compound  symmetry  system  expt.  functional  remark  average volume per atom [Å³ per atom]
In5AlP5Bi  P3m1  -  -  r²SCAN  -  26.6
Sn5C4Si3  P3m1  -  -  r²SCAN  -  17.8
calcium lanthanum silver selenide Ca2LaAgSe4  Cmmm  -  -  HSE  -  26.6
titanium(IV) selenide  R-3m  under 4 GPa pressure  TiSe2 (P-3m1) at ambient pressure: volume = 21.60 Å³/atom (diffraction)  HSE06+D3(BJ)  -  20.6
Ta8Hg intermetallic  I4/mmm  uniaxially strained by +1.6% along [110]  -  GGA-PBEsol  -  18.0
TaCo2 intermetallic  Fd-3m  under 3 GPa pressure  TaCo2 (Fd-3m) at ambient pressure: volume = 12.59 Å³/atom (diffraction)  GGA-PBEsol  -  12.1
cadmium tin telluride CdSn5Te6  C2/m  +3% (001) biaxial strain  -  BLYP  -  36.6
barium iron platinum oxide BaFePtO6  P-31c  in the ferromagnetic phase  -  r²SCAN  -  14.4
CSi4  I-4m2  -  -  DFT-LDA  -  15.2
ordered In0.4Al0.6P0.2As0.8  Imm2  -  -  WC  -  24.7
high-pressure uranic oxide  -  -  UO3 (Pm-3m): volume = 17.82 Å³/atom (diffraction)  LDA+U  -  13.2
Ti2Rh intermetallic  I4/mmm  under 10 GPa pressure  -  r²SCAN  -  14.4
magnesium titanium chloride MgTiCl6  R-3  -  -  HISS  -  22.7
2H-YCuO2  P63/mmc  -  -  PET-OMat-S (machine-learned potential)  -  15.6
HfPt2Ni intermetallic  I4/mmm  -  -  HSE  -  15.1
Zr5Bi intermetallic  Cmmm  -  -  r²SCAN  -  23.3
GdPd2Al3 intermetallic  P6/mmm  -  volume = 17.60 Å³/atom (diffraction)  r²SCAN  -  17.6
TiCrFe2Ir2Al2  P-4m2  -  -  GGA-PBEsol  not the ground state  12.7
ScHf2In3  Cmmm  -  -  GGA-PBEsol  -  21.0
ordered NbW0.25Mo0.75  P4/mmm  -  -  PET-MAD-S 1.6 (machine-learned potential)  -  16.9
TaTiCu  P4/nmm  -  -  PET-OMat-S (machine-learned potential)  -  15.7
L12 Pd3Sn  Pm-3m  +1.5% biaxial strain in the (111) plane  unstrained Pd3Sn (Pm-3m): volume = 15.61 Å³/atom (diffraction)  DFT-LDA  -  15.5
NaFeP  P4/nmm  at 4.5 GPa  -  r2SCAN-L  -  14.7
La4RhZn3 intermetallic  Pmm2  -  -  PET-MAD-S 1.6 (machine-learned potential)  doubtful: it relaxed to a cell whose proportions differ from the given one's by over 8%  26.1
lead iron chloride PbFe2Cl6  P-31m  -  -  r²SCAN  -  24.5
InNbO4  P2/c  -  volume = 11.96 Å³/atom (diffraction)  GGA-PBEsol  -  12.1
La10Ag8ZnCu intermetallic  I4/mmm  -  -  GGA-PBEsol  -  25.9
Y3Sc2SiTe5  C2/m  -  -  GGA-PBEsol  -  28.4
Ge2HCl5  P21/c  -  -  r2SCAN+D3(BJ)  -  26.8
ordered Rb0.5Na2.5As  Immm  -  -  r²SCAN  -  31.8
Sn6Te5Se  C2/m  -  -  r2SCAN+SOC  -  31.4
copper aluminum selenide  P6_3/mmc  -  CuAlSe2 (I-42d): volume = 21.54 Å³/atom (diffraction)  PET-OMAD-S (machine-learned potential)  -  21.6